Simulation summary

Measurements on Fe1 Si2 (P4/mmm) find a volume of 12.47 Å³/atom (diffraction). PBE gives tetragonal Fe1 Si2 (space group P4/mmm, no. 123) a cell volume per atom of 12.5 Å^3/atom.

rSCAN predicts that Ru2Si (space group P63/mmc) (at 16 GPa) has a DOS within ~0.2 eV of E$_F$ of 1.169 states/eV per atom.

LAK predicts that tetragonal C1 Cr1 Hf1 N1 (space group P4/mmm, no. 123) has a net magnetic moment μ of 0.64 μ_B/atom.

PBE predicts that monoclinic Al4 Mo1 Nb1 (space group P2, no. 3) (pressurized to 10 GPa) has a lattice constant a of 4.822 Å, a b-axis length of 6.803 Å, a lattice parameter c of 8.317 Å, a crystal density of 5.419 g/cm^3, a mean distance to the closest neighbouring atom of 2.611 Å and a shortest Mo–neighbor distance in the first coordination shell of 2.582 Å.

PBE predicts that MgZn4S5 (space group R3m) (+3% biaxial strain in the (0001) plane, other dimensions held) has a theoretical band gap of 2.06 eV.

SevenNet-l3i5 (machine-learned potential) gives cubic Al1 Fe2 V1 (space group Fm$\bar{3}$m, no. 225) ((110) in-plane biaxial strain of +1%) a cell volume per atom of 11.7 Å^3/atom.

MACE-MPA-0 (machine-learned potential) gives tetragonal Ba1 Ca1 O4 Ru1 (space group I4mm, no. 107) a cell volume per atom of 14.4 Å^3/atom.

PET-OMat-S+D3(BJ) (machine-learned potential) predicts that trigonal ordered InSe$_{0.75}$S$_{0.25}$ (space group P3m1, no. 156) has a C$_{44}$ of 4.61 GPa.

PBEsol gives an ultrathin sheet of Bi2 Pb1 Se4 (uniaxial strain of +2% in the sheet plane, transverse to the shortest primitive vector) a theoretical band gap of 0.71 eV.

PET-OMat-S (machine-learned potential) gives orthorhombic Ir1 Ni3 Ru4 (space group Fmm2, no. 42) ((010) in-plane biaxial strain of -2%) an E(ε) − E(0) of 16.38 meV/atom and a mean biaxial stress (tension positive) of -10.71 GPa.

PBE+U predicts that Na2CaNiF7 (space group Ima2) has a net magnetic moment μ of 0.27 μ_B/atom.

PBE predicts that rhombohedral Li1 O3 Os1 (space group R$\bar{3}$c, no. 167) ((10$\bar{1}$0) in-plane biaxial strain of +1.5%) has a DOS within ~0.2 eV of E$_F$ of 0.561 states/eV per atom, an E(ε) − E(0) of 4.143 meV/atom and a mean biaxial stress (tension positive) of 4.064 GPa.

PBE+D3(BJ) gives monoclinic ordered MoSe$_{1.25}$Te$_{0.75}$ (space group Pm, no. 6) ((001) in-plane biaxial strain of -0.5%) (remark: doubtful) an ε$_s$ of 16.6.

In experiments on BeSO4 (I-4), the formation enthalpy is -288.05 kcal/mol (α, 298 K). PBEsol gives alpha-BeSO$_4$ a heat of formation of -1.93 eV/atom.

In experiments on ZnTe (F-43m), the Poisson's ratio is 0.3, the longitudinal speed of sound is 3.8 km/s (298 K) and the Debye temperature is 223 K. WC gives cubic ZnTe a Hill-averaged Poisson ratio of 0.294, a longitudinal acoustic velocity (polycrystalline average) of 3.808 km s⁻¹, a polycrystalline transverse sound velocity of 2.056 km s⁻¹ and an elastic Debye temperature θ$_D$ of 225.6 K.

SevenNet-l3i5 (machine-learned potential) predicts that orthorhombic B2 Mn1 Mo1 W1 (space group Cmmm, no. 65) (remark: without LO-TO splitting) has a maximum zone-center phonon frequency (no LO-TO splitting) of 568 cm⁻¹.

r2SCAN predicts that Ba3LaCrO6 (space group R-3c) has a largest local magnetic moment (spin contribution) of 2.850 Bohr magnetons.

PBEsol gives monoclinic ordered W$_{0.5}$Mo$_{0.5}$P$_{1.5}$Sb$_{0.5}$ (space group Cm, no. 8) a heat of formation of -0.32 eV/atom.

PBE gives Cr2PAs (space group P-6m2) (at 4.5 GPa) a relative volume variation of -4.099 %.

r2SCAN gives cubic perovskite KPbCl$_3$ a bulk elastic modulus of 25 GPa.

r2SCAN+D3(BJ) gives Sn7ZnO8 (space group Pmm2) (-1% biaxial strain in the (001) plane) an orientationally averaged effective hole mass (harmonic average) of 2.002 mₑ, an E(ε) − E(0) of 2.305 meV/atom and a mean biaxial stress (tension positive) of -1.931 GPa.

LDA predicts that xanthoconite Ag$_3$AsS$_3$ has a CBM effective mass of 0.48 mₑ.

PBEsol+U predicts that orthorhombic Ca1 Cr2 O4 (space group Imma, no. 74) has a theoretical band gap of 2.81 eV.

HSE06 predicts that orthorhombic C1 O4 Si1 (space group Imm2, no. 44) (pressurized to 7.5 GPa) has a theoretical band gap of 7.33 eV.